Calculated properties

formula & symmetry & system & lab value & functional & average volume per atom [Å³/atom] \\
\hline
Zr3TiO & #221 & - & - & HISS & 18 \\
Cd3Hg3Se5Te & #156 & (10-10) biaxial strain, ε = -1.5% & - & Stillinger-Weber (force field) & 28 \\
ordered PtSi0.25Ge0.75 & #6 & - & - & PBEsol & 16 \\
BaRu & #194 & - & - & PBEsol & 28 \\
NiLi7 & Fm-3m & - & - & PBEsol & 16 \\
ordered Sn0.1Si0.3Ge0.6 & #8 & - & - & GFN1-xTB (tight binding) & 24 \\
Zn3S2Se & #44 & - & - & Stillinger-Weber (force field) & 21 \\
Co2PtPdSi2 & P4mm & +2.25% uniaxial strain along [110] & - & HSE06 & 13 \\
orthorhombic GeSe & - & -0.5% strain applied along the [010] axis & unstrained GeSe (Pnma): volume = 22.57 Å³/atom (diffraction) & LDA & 22 \\
Ba2O8I3Br & C2 & - & - & SevenNet-l3i5 (machine-learned potential) & 23 \\
BeZnTeS & #6 & - & - & SG4 & 20 \\
SrLa2AlC & #123 & - & - & r2SCAN & 29 \\
MgMn3OTe3 & C2 & - & - & PBEsol & 23 \\
HfAuAl & P-6m2 & - & - & rev-vdW-DF2 & 18 \\
Ta2Ni & #69 & - & Ta2Ni (I4/mcm): volume = 15.69 Å³/atom (diffraction) & PET-OMat-S (machine-learned potential) & 16 \\
RaS2 & #15 & (001) biaxial strain, ε = -1.6% & - & HSE06 & 31 \\
LaRu2SiAs & #107 & (001) biaxial strain, ε = +0.5% & - & HSE06 & 18 \\
MgLa3Y2 & #123 & - & - & AM05+U & 32 \\
Al5P3AsSb & #160 & - & - & r2SCAN+rVV10 & 22 \\
AlZn3 & #166 & (0001) biaxial strain, ε = +3% & - & HSE06 & 17 \\
Cu2CdSiSe2Te2 & #42 & - & - & PET-OMAD-S (machine-learned potential) & 25 \\
Al2GaPO7 & Cm & - & - & r2SCAN & 10 \\
1T-HfSe2 & - & - & - & rVV10 & 26 \\
Pb2CdSn2S5 & #166 & - & - & r2SCAN & 25 \\